ZnSiPBi (space group R3m), at 1 GPa
functional: GGA-PBE
remark: doubtful: the k-mesh, or the interpolation on it, may be too coarse
D(EF): 0.651 states/eV per atom
mean carrier speed at the Fermi energy: 5.225 10⁵ m/s

InGa5Te6, freestanding sheet, in-plane εxx = εyy = -2.4%
functional: r²SCAN
EA: 3.4 eV

TiSnSi2O8 (space group Pmmm)
functional: SevenNet-0 (machine-learned potential)
volume: 10 Å³/atom

Sb2MnFeO6 (space group R3), under uniaxial strain of +2% in the [0001] direction
functional: SevenNet-l3i5 (machine-learned potential)
total energy per atom referenced to zero strain: 1.233 meV atom⁻¹
σ (uniaxial, tension positive): 1.475 GPa

CuAlAsBr (space group I2_12_12_1), +1.6% equibiaxial strain in (001), other strain components zero
functional: GGA-PBE
average nearest-neighbor distance: 2.404 angstrom
minimum distance from Al to its nearest neighbors: 2.430 angstrom
longest Al bond length in the first coordination shell: 2.533 angstrom

cubic PbTiO3 (space group Pm-3m)
functional: r²SCAN
remark: doubtful: it includes the strain energy of another functional's geometry
energy relative to the R3m phase: 17.69 meV atom⁻¹

Al3O4 (space group Imma), at 1.5 GPa
functional: GGA-PBE
longest Al bond length in the first coordination shell: 2.017 angstrom
relative volume variation: -0.873 %

ordered W0.5Mo0.5Se1.75Te0.25 (space group Pm)
functional: GFN1-xTB (tight binding)
remark: doubtful
CBM effective mass: 0.73 m₀

PbSn3S4 (space group R-3m)
functional: MACE-MPA-0 (machine-learned potential)
c44: 34.67 GPa
ν_VRH: 0.323
longitudinal wave velocity of the polycrystalline aggregate: 3.866 km s⁻¹
transverse acoustic velocity vT in polycrystalline form: 1.976 km s⁻¹
Debye temperature (elastic): 223.6 K

ScBi2SbTe6 (space group R3m)
functional: DFT-LDA
remark: doubtful
CBM effective mass: 0.34 m₀

LaYAl2O6 (space group Imm2), shear strain of +5.4% between the [001] and [100] directions
functional: TPSS
theoretical minimum vertical band gap: 4.301 eV

ordered W0.5Mo0.5O3 (space group Amm2), shear strain of +3.6% between the [100] and [010] directions
functional: HSE06@PBE
theoretical band gap: 2.9 eV

Cd2ZnTe3 (space group Cm), +1% uniaxial strain along [001], other dimensions held
functional: GGA-PBE
directional harmonic mean hole mass ⟨1/mh*⟩⁻¹: 0.145 m₀
total energy per atom referenced to zero strain: 0.476 meV atom⁻¹
σ (uniaxial, tension positive): 0.613 GPa

TaRe (space group Cmmm)
functional: GGA-PBE
volume: 16 Å³/atom

TaZn2 (space group Fd-3m)
functional: GGA-PBE
volume: 15 Å³/atom

CsY2CAs (space group P4mm)
functional: GGA-PBE
volume: 35 Å³/atom

Ba2LaAg3O7 (space group Pmmm), constrained to the Ba2LaCu3O7 lattice
functional: GGA-PBEsol
theoretical band gap: 0.0 eV

LiInO2 (space group I41/amd), +2.4% biaxial strain in the (001) plane
functional: HSE06@PBE
theoretical band gap: 3.2 eV
experiment: unstrained LiInO2 (tetragonal, I41/amd): band gap 4.0 eV (powder, UV-vis diffuse reflectance)

ordered TaW0.5Mo0.5S4 (space group Cm)
functional: r²SCAN
remark: doubtful: it includes the strain energy of another functional's geometry
ΔHf: -1.1 eV atom⁻¹

Hf2PtNiSn2 (space group R3m)
functional: GGA-PBE
remark: doubtful: it includes the strain energy of another functional's geometry
ΔHf: -0.7 eV atom⁻¹

ordered W0.75Mo0.25O3 (space group I4mm), -1% equibiaxial strain in (001)
functional: GGA-PBEsol
remark: doubtful
directional harmonic mean hole mass ⟨1/mh*⟩⁻¹: 1.553 m₀

LuNbC2 (space group R-3m)
functional: GGA-PBEsol
ΔHf: -0.6 eV atom⁻¹

NbW3Si8 (space group Cmmm), under uniaxial strain of +1% in the [010] direction
functional: MACE-MPA-0 (machine-learned potential)
volume: 14 Å³/atom

Nb2CoAlS2 (space group Pm), under uniaxial strain of -1% in the [100] direction
functional: GGA-PBE
average DOS within approximately ±0.2 eV of the Fermi level: 0.379 states/eV per atom
total energy per atom referenced to zero strain: 1.183 meV atom⁻¹
σ (uniaxial, tension positive): -2.414 GPa